Simulation summary

crystal & symmetry & system & lab value & theory & remark & result \\
\hline
chromic sulfide (Cr$_{2}$S$_{3}$) & P2$_{1}$/m, #11 & at a temperature of 600 K & - & r2SCAN & - & median mean free path of heat-carrying phonons 28 nm; median group velocity of heat-carrying phonons 3.1 km s⁻¹; median relaxation time τ of the heat carriers 8.2 ps \\
Al2GeO4 & Ama2 & - & - & r2SCAN & - & average volume per atom 13.8 A^3/atom \\
Mg$_{2}$GeSe$_{4}$ & I-42m, #121 & at a temperature of 300 K & - & r2SCAN+rVV10 & - & median mean free path of heat-carrying phonons 36 nm; median group velocity of heat-carrying phonons 1.8 km s⁻¹; median relaxation time τ of the heat carriers 18 ps \\
1T-ZrSe2 & P-3m1 & - & - & r2SCAN+rVV10 & - & sum of the 0 K compliance matrix elements S$_{11}$ and S$_{12}$ 7.28 1/TPa; elastic compliance S$_{13}$ at 0 K -1.72 1/TPa; elastic compliance S$_{33}$ at 0 K 28.1 1/TPa \\
PtSi$_{3}$As$_{2}$ & P1, #1 & - & - & r2SCAN with spin–orbit coupling & The undoped crystal's own electrons and holes change the coefficient by 10 μV/K or more up to 10¹⁸ per cm³ at 600 K and up to 10¹⁹ at 900 K, and the second set's often at heavier doping and lower temperature too. Those values, of which some even have their sign reversed, hang on the gap, and on giving electrons and holes the same relaxation time. r2SCAN usually makes a gap too narrow. HSE06 gives these bands a gap of 0.76 eV & Seebeck coefficient at zero doping and 300 K with 1/τ(E) ∝ DOS(E) -579 μV K⁻¹; Seebeck coefficient at zero doping and 600 K with 1/τ(E) ∝ DOS(E) -357 μV K⁻¹; Seebeck coefficient at zero doping and 900 K with 1/τ(E) ∝ DOS(E) -251 μV K⁻¹ \\
Mg$_{2}$Si$_{2}$As$_{3}$P & C2, #5 & - & - & r2SCAN & - & Raman shift of the strongest line 150 cm⁻¹; percentage share of the strongest Raman line in the spectrum's area 19; absolute Raman scattering efficiency of the strongest line 370 ×10⁻⁹ per cm per sr; sum of the scattering efficiencies of all Raman lines 2000 ×10⁻⁹ per cm per sr; mean ε$_{∞}$ 8.46 \\
ZnNi3B4O10 & P1 & - & - & r2SCAN+U & - & upper bound on the polarization switching barrier 183 meV per atom; upper bound to the double-well depth of the polar distortion 183 meV per atom; upper limit on the intrinsic ferroelectric switching field E$_{sw}$ 99.0 MV/cm; total-energy difference E(nonpolar reference) − E(polar) 183 meV per atom \\
PtO2 & Pa-3 & - & PtO2 (P-3m1): band gap 1.8 eV (nanostructure, quoted from Jin et al.) & r2SCAN & - & calculated smallest direct band-gap energy E$_{g}$,dir 0.49 eV; calculated E$_{g}$ (with SOC) 0.00 eV \\
AgC$_{12}$N$_{2}$H$_{8}$Cl & C2, #5 & - & - & r2SCAN+rVV10 and r2SCAN & signs depend on the cell's orientation & piezoelectric tensor component e$_{14}$ -0.02 C/m²; piezoelectric tensor component e$_{16}$ -0.02 C/m²; piezoelectric tensor component e$_{21}$ 0.01 C/m²; piezoelectric tensor component e$_{22}$ 0.21 C/m²; piezoelectric tensor component e$_{23}$ 0.14 C/m²; piezoelectric tensor component e$_{25}$ -0.03 C/m² \\
ferric fluoride (FeF$_{3}$) & Pm-3m, #221 & - & - & r2SCAN+U and HSE06 & - & frequency of the strongest IR mode 521 cm⁻¹; IR intensity of the most intense mode 1385 km/mol; total infrared intensity 1959 km/mol; maximum polar-mode LO frequency ω$_{LO}$ 685 cm⁻¹ \\
Ga$_{2}$SbP & I-42d, #122 & electrons as charge carriers & - & HSE06 with spin–orbit coupling & - & peak τ-scaled power factor σS²/τ at room temperature 23 ×10¹⁰ W/(m K² s); peak τ-scaled power factor σS²/τ at 600 K 76 ×10¹⁰ W/(m K² s); peak τ-scaled power factor σS²/τ at 900 K 140 ×10¹⁰ W/(m K² s) \\
ZnGeAsP & I212121 & - & - & r2SCAN & - & thermal-expansion term (dE_g/dT)_TE at room temperature -0.04 meV/K; implicit (lattice dilation) part of the zero-point bandgap correction -11 meV; thermal expansion contribution to the band gap renormalization at room temperature (including zero-point expansion) -17 meV \\
CrN & P-6m2 & - & - & r2SCAN & has imaginary modes & minimum phonon frequency (negative if imaginary) -168 cm⁻¹; phonon cutoff frequency 639 cm⁻¹ \\
Ba3Rh2MoO9 & P63/mmc & at 300 K & - & r2SCAN & - & frequency ω at which the normalized cumulative κ$_{L}$ reaches 50% 64 cm⁻¹; frequency ω at which the normalized cumulative κ$_{L}$ reaches 90% 213 cm⁻¹ \\
TaSbO$_{4}$ & Pnna, #52 & - & - & r2SCAN & has imaginary modes & minimum phonon frequency (negative if imaginary) -36 cm⁻¹; phonon cutoff frequency 939 cm⁻¹ \\
Cu2Co(AsO4)2 & P-1 & - & - & r2SCAN+U & without LO-TO splitting & highest Γ-point phonon frequency 858 cm⁻¹ \\